PBE+D3 predicts that hexagonal yttrium indate in P63cm, #185 has a cell parameter a of 6.305 Å and a cell length c of 12.304 Å. Measurements on it find a = 6.26, c = 12.249 Å (hexagonal YMnO3 type).
PBE gives Ca3Cr2Si3O12 in Ia-3d a cell parameter a of 12.112 Å. Experiment gives it a = 11.996 Å (uvarovite, synthetic end member).
optB88-vdW gives K3Nb2AsSe11 in Cc, #9 a cell parameter a of 14.992 Å, a unit-cell parameter b of 12.953 Å, a cell length c of 9.947 Å and a β of 100.31 degrees.
revPBE predicts that Fe2GeO4 in Fd-3m has a cell parameter a of 8.514 Å. When Fe2GeO4 (Fd-3m) is measured, a = 8.411 Å (spinel, normal spinel).
r²SCAN+D4 gives orthophosphoric acid (H3PO4) in P21/c, #14 a cell parameter a of 5.673 Å, a unit-cell parameter b of 4.761 Å, a cell length c of 11.424 Å and a β of 94.95 degrees.
r²SCAN+rVV10 gives lithium zinc phosphide (LiZnP) in F-43m, #216 a cell parameter a of 5.687 Å. As measured, LiZnP (F-43m) has a = 5.755 Å (MgAgAs type).
rev-vdW-DF2 predicts that alpha-SnSe in Pnma has a cell parameter a of 11.628 Å, a unit-cell parameter b of 4.193 Å and a cell length c of 4.473 Å. In the lab, it shows a = 11.515, b = 4.159, c = 4.451 Å (on the paper's own axes).
revPBE+D3 predicts that monoclinic copper difluoride has a cell parameter a of 3.426 Å, a unit-cell parameter b of 4.597 Å, a cell length c of 5.373 Å and a β of 120.23 degrees. When it is measured, a = 3.302, b = 4.56, c = 5.352 Å (295 K, powder X-ray diffraction, on the paper's own axes).
r²SCANh predicts that Ba4Ag3Ge20 in Pm-3n has a cell parameter a of 10.861 Å. Experiment gives Ba4Ag3Ge20 (Pm-3n) a = 10.84 Å (diffraction).
RPBE gives sodium tetrahydridoborate (NaBH4) in P42/nmc, #137 a cell parameter a of 4.509 Å and a cell length c of 6.027 Å. In experiments on it, a = 4.332 Å (low-temperature tetragonal, below 190 K, X-ray diffraction).
OFR2 gives half-Heusler titanium cobalt antimonide in F-43m, #216 a cell parameter a of 5.830 Å. In the lab, TiCoSb (F-43m) shows a = 5.883 Å (C1b half-Heusler, X-ray powder diffraction).
vdW-DF3-opt2 predicts that caesium dihydrogen phosphate (CsH2PO4) in P21/m, #11 has a cell parameter a of 4.912 Å, a unit-cell parameter b of 6.222 Å, a cell length c of 7.820 Å and a β of 108.53 degrees. Experiment gives it a = 7.899, b = 6.325, c = 4.89 Å (200 K, experimental value quoted from Frazer et al., on the paper's own axes).
AM05 predicts that antifluorite Li2Se in Fm-3m has a cell parameter a of 5.979 Å. In experiments on it, a = 6.01 Å (cF12).
PBEsol gives ceria (ceric oxide) a cell parameter a of 5.401 Å. Experiment gives CeO2 (Fm-3m) a = 5.42 Å (fluorite).
PBEsol gives NaIn(TeO3)2 in Pbca a cell parameter a of 8.108 Å, a unit-cell parameter b of 13.614 Å and a cell length c of 10.745 Å. In experiments on it, a = 8.265, b = 13.568, c = 10.673 Å (298 K, diffraction, on the paper's own axes).
r²SCAN+rVV10 gives tungsten(IV) chloride (WCl4) in C2/m, #12 a cell parameter a of 11.727 Å, a unit-cell parameter b of 6.435 Å, a cell length c of 8.112 Å and a β of 131.33 degrees. Experimentally, it has a = 11.782, b = 6.475, c = 8.062 Å (single crystal, single-crystal X-ray diffraction, on the paper's own axes).
MS2 predicts that bromellite (beryllium monoxide) has a cell parameter a of 2.686 Å and a cell length c of 4.365 Å. In experiments on it, a = 2.698 Å.
PBE0 predicts that cubic perovskite strontium titanium trioxide has a cell parameter a of 3.894 Å. Experimentally, it has a = 3.905 Å.
vdW-DF3-opt2 predicts that trinickel boride (Ni3B) in Pnma, #62 has a cell parameter a of 5.149 Å, a unit-cell parameter b of 6.599 Å and a cell length c of 4.374 Å. Experimentally, Ni3B (Pnma) has a = 5.222, b = 6.617, c = 4.392 Å (293 K, diffraction, on the paper's own axes).
optB88-vdW predicts that aurous iodide (AuI) in P42/ncm, #138 has a cell parameter a of 4.349 Å and a cell length c of 13.989 Å. As measured, AuI (P42/ncm) has a = 4.35, c = 13.73 Å (tetragonal, powder).
PBE gives filled skutterudite LaFe4Sb12 a cell parameter a of 9.189 Å. Experiment gives it a = 9.14 Å (powder, X-ray diffraction).
r²SCANh predicts that calcium tantalum oxynitride (CaTaO2N) in Pmc21, #26 has a cell parameter a of 7.775 Å, a unit-cell parameter b of 5.552 Å and a cell length c of 5.657 Å.
MS2 gives hexagonal perovskite Ba5Nb4O15 a cell parameter a of 5.796 Å and a cell length c of 11.796 Å. When it is measured, a = 5.795, c = 11.788 Å (298 K, diffraction).
r2SCAN predicts that kesterite-type copper zinc tin sulphide has a cell parameter a of 5.412 Å and a cell length c of 10.824 Å. Experiment gives it a = 5.427 Å (tetragonal).
HSE06 predicts that lead(II) metasilicate (PbSiO3) in P2/c, #13 has a cell parameter a of 11.360 Å, a unit-cell parameter b of 7.112 Å, a cell length c of 13.124 Å and a β of 119.88 degrees. Experimentally, PbSiO3 (P2/c) has a = 11.195, b = 7.037 Å (single crystal, single-crystal X-ray diffraction, on the paper's own axes).
revPBE+D3 gives caesium thiocyanate (CsSCN) in Pnma, #62 a cell parameter a of 8.132 Å, a unit-cell parameter b of 6.457 Å and a cell length c of 8.440 Å. Experimentally, it has a = 7.978, b = 6.332, c = 8.332 Å (diffraction, on the paper's own axes).
r2SCAN gives L12 scandium trialuminide in Pm-3m, #221 a cell parameter a of 4.086 Å. Measurements on ScAl3 (Pm-3m) find a = 4.1 Å (Cu3Au type).
rVV10 predicts that cubic columbium carbide has a cell parameter a of 4.518 Å. In the lab, it shows a = 4.47 Å (face centered cubic).
B3LYP predicts that rock-salt thulium(II) telluride in Fm-3m, #225 (4f electrons in the valence) has a cell parameter a of 6.515 Å. Experiment gives it a = 6.049 Å (diffraction).
AM05 predicts that Cs2PdSe8 in I41/acd has a cell parameter a of 15.160 Å and a cell length c of 13.382 Å.
r²SCAN+D4 predicts that D023 hafnium trialuminide has a cell parameter a of 3.964 Å and a cell length c of 17.023 Å. As measured, HfAl3 (I4/mmm) has a = 3.988, c = 17.14 Å (powder X-ray diffraction).
r2SCAN gives Dy4GaSbS9 in Aea2 a cell parameter a of 13.488 Å, a unit-cell parameter b of 13.842 Å and a cell length c of 14.099 Å. As measured, it has a = 13.476, b = 13.81, c = 14.011 Å (293 K, diffraction, on the paper's own axes).